First-principles data

| Formula | Symmetry | System | Theory | Result | observed |
|---|---|---|---|---|---|
| trigonal lithium hexafluoroplatinate(IV) | P312 | - | r²SCAN | volume 10.9 Å³/atom | Li2PtF6 (P21/c): volume 11.02 Å³/atom (diffraction) |
| tetragonal Nb3Ru | P4/mmm | - | r²SCAN | net moment 0.00 μB/atom | - |
| orthorhombic bismuth phosphate | Pbcn | - | r²SCAN | energy of formation -2.06 eV/atom | BiPO4 (monoclinic, P21/c): formation enthalpy -1173 kJ/mol |
| orthorhombic K2SnTe2 | Pnma | - | r²SCAN+rVV10 | density 3.53 g/cm³; energy above competing phases 86 meV/atom; cohesive energy 2.90 eV/atom | - |
| BaGe2H | P3m1 | (10-11) surface | r²SCAN+rVV10 | surface energy 0.54 J/m2 | - |
| hexagonal tantalum disulfide | P63mc | - | rev-vdW-DF2 | net moment 0.00 μB/atom | - |
| tetragonal HeTi4Al4 | I4/mmm | - | r²SCAN | density 3.72 g/cm³; cohesive energy 3.63 eV/atom; states at Fermi level 0.531 per eV per atom | - |
| tetragonal ZrCo2Si2(001) | I4/mmm | - | r²SCAN | adsorption energy of whole CH4 in r2SCAN -0.18 eV | - |
| tetragonal Pt5GaP(112) | P4/mmm | - | r²SCAN+rVV10 | surface energy 1.82 J/m2 | - |
| magnesite (MgCO3) | R-3c | - | r²SCAN | hole self-trapping energy 0.87 eV; depth of the self-trapped hole's level 2.18 eV | - |
| SnSe co-doped with 10^19.5 cm⁻³ Na and 10^19.4 cm⁻³ Pb and grown at 350 °C with an anion share of 1 | - | - | VASP (PBEsol with hybrid band edges) | log10 of the holes per cm³ 19.50; acceptor level 0.00163 eV; log10 of the compensating charge per cm³ 14.12; log10 of the solubility per cm³ 19.62; supersaturation -0.0326 eV | - |
| Ag2CrO4 | Fddd | - | r²SCAN+rVV10 | net moment 0.00 μB/atom | - |